Simulation summary

Compound; Symmetry; System; Method; Remark; Computed band gap [eV]; measured
VIr5; Amm2; -; SCAN+rVV10; -; 0.0; -
As2Mg2Sr(11-20); P-3m1; 13.2 Å slab; DFT-LDA; -; 1.1; -
Ca3Zn; Pnma; -; r2SCAN+rVV10; -; 0.0; -
HgS; C2; -; TASK; -; 2.0; HgS (red, P3121): band gap 2.07 eV
Ag2BiHg6O12Sb; R-3; -; evGW0@PBEsol; -; 1.6; -
Cd4NaP3; R-3m; -; TM; doubtful: the gap is so narrow that the bands may be crossed or inverted; 0.1; Cd4NaP3 (R-3m): band gap 1.0 eV (nanostructure, diffuse reflectance)
Hf2CrB6; P6/mmm; (10-10) surface, 4.6 Å film; PBEsol+DMFT; -; 0.0; -
CuFePd2(100); I4/mmm; 5.8 Å slab; HSE06 hybrid DFT; -; 0.0; -
cesium strontium bromide(10-11); R-3; 13.4 Å slab; HSE06 hybrid DFT; -; 5.2; -
CuNiSbS3; P212121; (010) surface, 11.1 Å film; r2SCAN meta-GGA; -; 0.3; -
PuRu2Si2; I4/mmm; -; r2SCAN+SOC; -; 0.0; -
Al2Mo4NbPt; Pm; -; r2SCAN+D3(BJ); -; 0.0; -
AuCuInY; F-43m; -; rMS-RPBEl; -; 0.0; -
Mg2IrSi2; P4/mbm; (100) surface, 15.5 Å film; HSE12s+SOC; -; 0.0; -
Ga2TiZr2(101); P4/mbm; 8.3 Å slab; GGA-PBEsol; -; 0.0; -
neptunium dodecaboride(001); Fm-3m; 3.7 Å slab; r2SCAN meta-GGA; -; 0.0; -
BPdPt2(110); Cmcm; 9.7 Å slab; GGA-PBEsol; -; 0.0; -
F6HgNaRb2(100); I4/m; 9.2 Å slab; r2SCAN meta-GGA; -; 0.0; -
Co2YZr; P4/mmm; -; DFT-LDA; -; 0.0; -
Be2P2Sr(101); I4/mmm; 10.5 Å slab; r2SCAN meta-GGA; -; 1.2; -
CdHg2STe2(100); Imm2; 6.7 Å slab; r2SCAN meta-GGA; -; 0.8; -
F6InScSn; P3; nanosheet, thickness 1 layer; vdW-DF-C09; -; 4.1; -
CoTeO3; Pnma; (100) surface, 12.0 Å film; HISS; not the ground state; 4.4; -
Ge3Ru4V(100); I4/mmm; 8.4 Å slab; HSE06 hybrid DFT; -; 0.0; -
CuRu3Ta2Ti2; R3m; -; HSE06 hybrid DFT; -; 0.0; -
Fe6GeGa; P-6m2; -; HSE06 hybrid DFT; -; 0.0; -
Zn3Al; P4/mmm; (110) surface, 9.8 Å film; r2SCAN meta-GGA; -; 0.0; -
CaRhSi(101); P4/nmm; 14.0 Å slab; HSE06 hybrid DFT; -; 0.0; -
MnIr2Al3; P4/mmm; (110) surface, 8.3 Å film; mBEEF; -; 0.0; -
Al2Co2Cu(110); I4/mmm; 4.0 Å slab; GGA-PBEsol; -; 0.0; -
MgCdZnSe3; P3m1; (11-20) surface, 4.2 Å film; HISS; -; 3.7; -
cadmium selenide(100); Pmmn; 10.8 Å slab; HISS; -; 2.5; bulk CdSe (hexagonal, P63mc): band gap 1.8 eV